Simulation summary

compound; symmetry; system; experiment; theory; remark; result
VTaO4; Cmmm; -; -; DFT (PBEsol); -; "unit cell dimension a 6.556 Å; length of lattice vector b 6.659 Å; unit-cell parameter c 2.996 Å; crystallographic density D_x 7.513 g/cc; average nearest-neighbor distance 1.987 Å"
RbGa3; I-4m2; +2.4% biaxial strain in the (100) plane; -; HSE06@PBE; doubtful: the k-points may have missed a band edge, or a crossing of bands; computed lowest direct band-gap energy E_dir 0.574 eV
CdZnSnGeO6; R3, no. 146; +3.6% shear strain between [0001] and [1-100]; -; DFT (PBE); doubtful; hole effective mass (harmonic mean over directions) 2.418 m0
Zr2FeBiTe2; P-4m2, no. 115; -1.5% biaxial strain in the (001) plane; -; DFT (PBEsol); -; volume 21.8 Å³ per atom
Mo2SSe3; -; 2D sheet, +1.6% biaxial strain in its plane; -; DFT (PBEsol); -; "E_strain 6.544 meV atom⁻¹; mean in-plane 2D stress (positive = tensile) 2.263 N/m"
AgSbTe2; P4_2/mmc, no. 131; -; AgSbTe2 (P4/mmm): volume = 27.91 Å³/atom (293 K, diffraction); MACE-MPA-0 (machine-learned potential); -; volume 28.6 Å³ per atom
GeSiO4; Cc, no. 9; +1% biaxial strain in the (100) plane; -; DFT (PBEsol); -; volume 15.3 Å³ per atom
CuAu-ordered GaAlAs2; -; +2% biaxial strain in the (001) plane, other dimensions held; -; SCAN; -; computed lowest direct band-gap energy E_dir 1.106 eV
Sc2RuBiO6; R3; -; -; MACE-MPA-0 (machine-learned potential); -; volume 12.9 Å³ per atom
GeSi2O6; C2, no. 5; -; -; DFT-LDA; -; electron effective mass 0.52 m0
marcasite-type FeSe2; Pnnm, no. 58; -; formation enthalpy = -108.7 kJ/mol (298 K); MS2; doubtful: it includes the strain energy of another functional's geometry; E_f -0.51 eV per atom
cubic CaHfO3; -; at 12 GPa; -; DFT-LDA; doubtful; hole effective mass (harmonic mean over directions) 1.158 m0
Al4TeSe2S; -; sheet, +1% uniaxial strain in its plane, at right angles to a shortest lattice vector; -; PBEsol+D3; doubtful; conduction band minimum below the vacuum level 3.87 eV
TaW6; C2/m; -; -; DFT (PBEsol); -; volume 15.9 Å³ per atom
SnSi2; P6/mmm, no. 191; -; -; DFT (PBE); -; "density of states N(E) averaged over approximately E_F ± 0.2 eV 0.545 states/eV per atom; Fermi-surface average of v_F 11.07 10⁵ m/s"
Cu2InGaO4; P-3m1, no. 164; -; -; r2SCAN meta-GGA; -; "C33 427.4 GPa; C44 24.40 GPa; Hill-averaged Poisson ratio 0.361; polycrystalline longitudinal sound velocity 5.813 km s⁻¹; polycrystalline transverse sound velocity 2.712 km s⁻¹; θ_D^el 394.2 K"